DFT results

Q: What does HSE give for a Fe4Co3(10-11) slab (R-3m) (10.1 Å film)?
A: The work function is 3.87 eV.

Q: What does BEEF-vdW give for Pb substituting for Ge (4-fold site) in YPt2Ge2 (Cmme) (1 in 12) (remark: doubtful: it includes the strain energy of another functional's geometry)?
A: The substitution energy is 1.22 eV.

Q: What does r²SCAN give for the (11-20) surface of KLiTlSb (R3m) (9.4 Å film)?
A: The electron affinity is 2.83 eV.

Q: What does LDA give for an Ag3Al(100) slab (C2/m) (6.0 Å film)?
A: The calculated band gap is 0.00 eV.

Q: What does r²SCAN0 give for Cs2RuF2I2Br2 (Fmmm)?
A: The net moment is 0.22 μB per atom.

Task: estimate the GGA-PBEsol result for a Co4Ni3(0001) slab (P6_3/m) (9.9 Å film).
Answer: net moment 1.24 μB per atom

Task: estimate the PBEsol+D3(BJ) result for Ge substituting for O in α-AgGaO2 (R-3m) (1 in 14) (remark: doubtful: it includes the strain energy of another functional's geometry).
Answer: substitution energy 6.37 eV

Task: estimate the HSE result for CaMg4Sn3 (P4/mmm).
Answer: density of states within about 0.4 eV of the Fermi level 0.162 states/eV per atom

Task: estimate the r²SCAN result for Zn substituting for Hg in CsRbCdHgSb2 (P3m1) (1 in 4).
Answer: lattice constant a 4.834 Å, lattice constant c 11.46 Å, mean distance from the doped site to its 3 nearest neighbours 2.679 Å and change in volume per atom -1.112 %

Q: What does SCAN give for a neutral vacant B site in CaRu2BGe2 (P4/mmm) (24-atom cell, from the pure elements) (remark: doubtful: it includes the strain energy of another functional's geometry)?
A: The defect formation energy is -0.72 eV.

Task: estimate the HSE06+D3(BJ) result for a sheet of Hf3PtS4Te4 (P2/m) (2 layers).
Answer: density of states within about 0.2 eV of the Fermi level 0.207 states/eV per atom

Task: estimate the r²SCAN result for neutral Ge on the S site (4-fold site) in GeS (Amm2) (24-atom cell).
Answer: density of states within about 0.4 eV of the Fermi level 0.196 states/eV per atom

Q: What does GGA-PBEsol give for a (001) film of Fe2Pd8Au (about 12 Å thick (on the ordered crystal's own axes))?
A: The lattice constant a is 3.880 Å, the lattice constant b is 13.80 Å, the mean distance to the nearest neighbour is 2.601 Å and the height between the outermost atoms is 11.19 Å.

Task: estimate the r²SCAN+rVV10 result for the (101) surface of Sc5Zn4Al (P4/mmm) (6.5 Å film).
Answer: surface energy 1.79 J/m²

Task: estimate the GGA-PBEsol result for a ZrIrP(100) slab (Pnma) (16.2 Å film).
Answer: surface energy 2.68 J/m²

Q: What does HISS give for Sn substituting for Mn in MnAl (Pm-3m) (1 in 16)?
A: The density of states within about 0.4 eV of the Fermi level is 0.329 states/eV per atom, the spin polarisation near the Fermi level is -30.47 % and the largest spin moment on one atom is 4.225 μB.

Task: estimate the GGA-PBEsol result for a neutral Ni vacancy (next to 1 Al and 11 Ni) in Ni8Al (I4/mmm) (27-atom cell).
Answer: density of states within about 0.4 eV of the Fermi level 1.491 states/eV per atom, spin polarisation near the Fermi level -36.37 %, net spin moment of the cell 8.012 μB and largest spin moment on one atom 0.452 μB

Q: What does GGA-PBEsol give for an IrCo2Al4(0001) slab (R-3m) (6.5 Å film)?
A: The density of states within about 0.2 eV of the Fermi level is 0.618 states/eV per atom.

Q: What does HISS give for neutral Si on the Bi site in a sheet of SiBiTe3 (30-atom cell) (remark: doubtful)?
A: The net spin moment of the cell is 1 μB.

Q: What does GGA-PBEsol give for HgZn4STe4 (Imm2)?
A: The energy of formation is -0.39 eV per atom.

Task: estimate the optB88-vdW result for a CaPdAuAg(100) slab (I-4m2) (8.3 Å film) (remark: doubtful: it includes the strain energy of another functional's geometry).
Answer: surface energy 1.09 J/m²

Task: estimate the GGA-PBEsol result for a neutral vacant Zn site (site 2 of 2) in ordered Cd0.5Zn0.5Se (R3m) (32-atom cell).
Answer: calculated widest gap near the Fermi level 0.750 eV and calculated gap between filled and empty levels 0.000 eV
In the lab, undoped Cd0.5Zn0.5Se (alloy, F-43m) shows a band gap of 2.1 eV (experimental value quoted from Adachi's 2009 compilation).

Task: estimate the GGA-PBEsol result for a ZrPtZn2(110) slab (F-43m) (8.9 Å film).
Answer: density of states within about 0.2 eV of the Fermi level 0.752 states/eV per atom

Task: estimate the GGA-PBEsol result for Ca4FeMnNiC5 (Cm).
Answer: Poisson's ratio (Hill average) 0.309, longitudinal speed of sound in a polycrystal 6.194 km/s, transverse speed of sound in a polycrystal 3.254 km/s and elastic Debye temperature 435.1 K